DFT results

Task: estimate the DFT (PBE) result for MgAg2In [Fm-3m] (-1.5% uniaxial strain along [111]).
Answer: volume 19.2 Å³/atom

Q: What does SevenNet-l3i5 (machine-learned potential) give for Pb4HgSnTe6 [P-3m1]?
A: The volume is 34.0 Å³/atom.

Q: What does CHGNet 0.3.0 (machine-learned potential) give for beta-quartz GeO2 [P6222]?
A: The volume is 16.8 Å³/atom.
When GeO2 (P42/mnm) is measured, the volume is 9.26 Å³/atom (diffraction).

Q: What does DFT (PBEsol) give for 3C-SiC?
A: The volume is 10.4 Å³/atom.
In the lab, it shows a volume of 10.35 Å³/atom (diffraction).

Task: estimate the MACE-MPA-0 (machine-learned potential) result for HfGeSiN4 [Pm].
Answer: volume 13.3 Å³/atom

Q: What does PET-OMAD-S+D3(BJ) (machine-learned potential) give for Ga3AlAs3Bi [Amm2]?
A: The volume is 24.0 Å³/atom.

Task: estimate the DFT (PBE) result for rocksalt VN [Fm-3m].
Answer: volume 8.8 Å³/atom
Measurements on VN (Fm-3m) find a volume of 8.82 Å³/atom (293 K, diffraction).

Q: What does PBE+D3(BJ) give for low cristobalite (SiO2)?
A: The volume is 13.9 Å³/atom.
In experiments on it, the volume is 14.35 Å³/atom (diffraction).

Task: estimate the MACE-MPA-0 (machine-learned potential) result for K3SbO4 [I-43m].
Answer: volume 20.5 Å³/atom

Q: What does MACE-MPA-0 (machine-learned potential) give for GaAl2BN4 [P3m1] (at 3 GPa)?
A: The volume is 9.6 Å³/atom.

Q: What does DFT (PBE) give for TlInAsBr [Fmmm] (-2% biaxial strain in the (100) plane)?
A: The volume is 30.6 Å³/atom.

Task: estimate the SevenNet-l3i5 (machine-learned potential) result for La2ZnSnO6 [P4/mmm].
Answer: volume 13.3 Å³/atom

Q: What does rVV10 give for Ge2Ga2Te5 [P-3m1] (at 1 GPa)?
A: The volume is 27.8 Å³/atom.

Q: What does PBE+D3(BJ) give for NbWMo2S8 [Imm2]?
A: The volume is 17.6 Å³/atom.

Task: estimate the PET-OMat-S (machine-learned potential) result for ScGa3Al2N6 [P3m1] (at 4 GPa).
Answer: volume 11.6 Å³/atom

Q: What does DFT (PBEsol) give for IrCoAl2 [P4/mmm] (+3.6% uniaxial strain along [001])?
A: The volume is 12.5 Å³/atom.